At the PET-OMat-S (machine-learned potential) level, monoclinic AuKCl₂ in C2/m, #12 shows a volume per atom of 40.0 A^3/atom.
At the HSE06 level, orthorhombic Pd₃LaGe in Imma, #74 shows a volume per atom of 20.0 A^3/atom.
At the PET-OMat-S (machine-learned potential) level, monoclinic Sn₃MnV₂Si₃ in C2, #5 shows a volume per atom of 16.1 A^3/atom.
According to r2SCAN, orthorhombic Al₃Ti₃Zr₂ in F222, #22 has a volume per atom of 17.9 A^3/atom.
According to HSE06, tetragonal GaAgMg₂Se₄ in I-42m, #121 has a volume per atom of 25.8 A^3/atom.
At the MACE-MPA-0 (machine-learned potential) level, Sc2Pt2Pd2ZnCd in P-4m2 shows a volume per atom of 16.8 A^3/atom.
According to PBEsol, tetragonal MoTaO₄ in I4₁md, #109 has a volume per atom of 11.3 A^3/atom.
At the r2SCAN+D3(BJ) level, orthorhombic ordered Ba₀.₇₅Sr₀.₂₅O₂ in Immm, #71 shows a volume per atom of 15.8 A^3/atom.
According to MS-B86bl, tetragonal Ag₄Mg₂Ca in I4/mmm, #139 has a volume per atom of 20.6 A^3/atom.
According to PBEsol, triclinic Al₂CuZn₂Te₆ in P1, #1 has a volume per atom of 28.5 A^3/atom.
According to HSE06, hexagonal Ag₃Pt₂Sc₃ in P-62m, #189 has a volume per atom of 19.1 A^3/atom.
At the PET-OMat-S (machine-learned potential) level, cubic RuPu in Pm-3m, #221 shows a volume per atom of 19.2 A^3/atom. As measured, it has a volume of 19.03 Å³/atom (diffraction).
According to PBEsol, orthorhombic SnPtSe in Pca2₁, #29 has a volume per atom of 20.5 A^3/atom.
At the r2SCAN level, LiMgLa2Au4Zn4 in C2/m shows a volume per atom of 20.1 A^3/atom.
At the PBEsol level, tetragonal ZrLaSi in P4/nmm, #129 shows a volume per atom of 23.9 A^3/atom.
At the r2SCAN level, orthorhombic Co₃MoTi₂Si₃ in Amm2, #38 shows a volume per atom of 12.6 A^3/atom.